First-principles data

At the MACE-MPA-0 (machine-learned potential) level, Ba1 Fe1 Lu1 O6 Sr1 (F-43m) shows a VRH shear modulus G of 62.22 GPa, a VRH Young's modulus of 159.4 GPa, an elastic stiffness constant C11 of 208.2 GPa, an elastic stiffness constant C12 of 78.05 GPa, an elastic stiffness constant C44 of 60.39 GPa and an isotropic Poisson ratio (VRH) of 0.281.
At the HSE06+D3 level, carbon bisulfide (Cmce) (at 0.5 GPa) shows a maximum distance from C to its first-shell neighbors of 1.542 Å and a volumetric change of -9.642 %.
According to HSE06, Al8As3Sb5 (R3m) (R3m order with 38% unlike pairs) has an atomic volume of 26.9 Å³ per atom.
According to r²SCAN, Al4 Co2 Cu1 Ru1 (I4/mmm) (-0.75% biaxial strain in the (001) plane) has a near-Fermi-level density of states (DOS, window half-width ≈ 0.2 eV) of 0.276 states/eV per atom, a strain-induced change in total energy of 0.981 meV atom⁻¹ and an average in-plane normal stress (+ tensile, − compressive) of -1.998 GPa.
At the r2SCAN+rVV10 level, β-plumbous oxide (Pbcm) shows an a of 5.918 Å, a b-axis length of 5.501 Å, a lattice parameter c of 4.721 Å, a ρ of 9.646 g/cm3, a mean distance to the closest neighbouring atom of 2.234 Å and a shortest O–X distance (X in the first shell) of 2.234 Å. Experiment gives PbO (Pbcm) a = 5.893, b = 5.49, c = 4.753 Å (diffraction, on the paper's own axes) and a density of 9640 kg/m³ (yellow, 298 K).
According to LDA, Cr1 F6 Hf1 (I4/mmm) has a net spin moment of 0.50 μB per atom.
According to HSE06, Al5NAs2Sb2 (R3m) has a computed Eg of 0.00 eV.
According to PBEsol, Ga3 Ir1 Ti2 (R-3m) has a formation energy from the elements of -0.52 eV atom⁻¹.
At the PET-OMat-S (machine-learned potential) level, Al5 Nb1 Ti2 (I4/mmm) (remark: without LO-TO splitting) shows a highest optical phonon frequency at Γ of 326 cm⁻¹.
According to GW (G₀W₀@PBE), NaNCO (R3m) (at 12 GPa) has a computed Eg of 7.86 eV.
At the r2SCAN+D3(BJ) level, Al2 Br3 F1 H2 (P3m1) shows an orientationally averaged effective hole mass (harmonic average) of 1.392 mₑ.
According to r2SCAN+D3(BJ), Se2S (P21) (remark: doubtful) has an a of 4.109 Å and a b-axis length of 8.263 Å.